{"compound": "WMoS2Se2", "space_group": "P-6m2", "system": "+1% biaxial strain in the (0001) plane, other dimensions held", "method": "PBE+D3(BJ)", "calculated minimum direct band gap [eV]": 1.048, "lab value": "WMoS2Se2 (alloy, P63/mmc): optical gap = 1.74 eV (nanostructure, UV-Vis absorbance)"}